[PET-MAD-S 1.6 (machine-learned potential)] 2H-zinc selenide, biaxially strained by +2% in the (0001) plane: volume per atom = 23.4 Å³ per atom; vs measured: unstrained ZnSe (P63mc): volume = 22.39 Å³/atom (diffraction)
[DFT (PBEsol)] Li8PtO6 [R-3], at 2.5 GPa: calculated VBM–CBM gap = 2.24 eV
[r2SCAN meta-GGA] C14 ScRu2, biaxially strained by +0.75% in the (10-10) plane: cell length c = 8.695 Å, crystal density = 8.394 g cm⁻³, mean nearest-neighbor separation = 2.663 Å, min. Ru–1NN distance = 2.464 Å, distance from ruthenium to the furthest atom in its first coordination sphere = 2.653 Å, strain perpendicular to the (10-10) plane = -0.896 %; vs measured: unstrained ScRu2 (MgZn2 type (C14), P63/mmc): a = 5.195, c = 8.525 Å
[PBE+D3(BJ)] Mo4 S7 Se1 [P3m1], biaxially strained by -1.5% in the (0001) plane: conduction-band effective mass = 0.58 m_0
[r2SCAN meta-GGA] Ir2PtNiSi4 (iridium platinum nickel silicide) [Pm], biaxially strained by -1% in the (100) plane: volume per atom = 13.8 Å³ per atom
[DFT (PBEsol)] MgZnO2 (magnesium zinc oxide) [P3m1]: volume per atom = 11.9 Å³ per atom
[r2SCAN meta-GGA] HfMoN (hafnium molybdenum nitride) [Pmn2_1] (remark: doubtful: it includes the strain energy of another functional's geometry): E_form = -0.93 eV/atom
[DFT-LDA] Mo1 O6 Te1, sheet, at the lattice parameters of WMoO6 (remark: doubtful): E_vac − EF = 8.26 eV
[r2SCAN meta-GGA] InGa4P5 (indium gallium phosphide) [Imm2] (remark: doubtful: it includes the strain energy of another functional's geometry): E_form = -0.47 eV/atom
[PET-MAD-S 1.6 (machine-learned potential)] Al2 Bi3 In2 P1 [Pmm2]: volume per atom = 31.7 Å³ per atom
[MACE-MPA-0 (machine-learned potential)] HfNiPb5 intermetallic [P4/mmm]: volume per atom = 26.1 Å³ per atom
[DFT (PBE)] Co2AgCu2 intermetallic [R-3m], biaxially strained by +1.2% in the (0001) plane: calculated VBM–CBM gap = 0.00 eV